Simulation summary

In experiments on LaScO3 (Pnma), the band gap is 6.0 eV (onset of optical conductivity). At the HSE06 level, LaScO3 (space group P3m1) shows a theoretical E_gap of 5.03 eV.

According to PBEsol, WZrO5 (space group #6) has a shortest bond length from O to its first coordination sphere of 1.779 Å and a longest O–X distance (X = first-shell neighbor) of 2.155 Å.